{"formula": "Gd11ScAl20O48", "sg": "No. 22", "xc": "r²SCAN", "remark": "the magnetic order is undecided", "site magnetic moment (max.) [μB]": 6.88, "μ_0M [T]": 0.09, "energy gain of the FM state over the most stable alternative spin configuration [meV per magnetic atom]": -1}
{"formula": "ThSnSe", "sg": "P4/nmm", "case": "no spin", "xc": "r2SCAN+rVV10", "heat of formation [eV per atom]": -1.43}
{"formula": "spinel TiS2", "expt.": "TiS2 (C2/m): volume = 39.12 Å³/atom (diffraction)", "xc": "r2SCANh", "mean atomic volume [A^3/atom]": 19.7}
{"formula": "double perovskite Ba2YMoO6", "case": "neutral vacancy on the O sublattice, at the O-rich extreme", "xc": "r²SCAN", "defect formation energy [eV]": 5.62}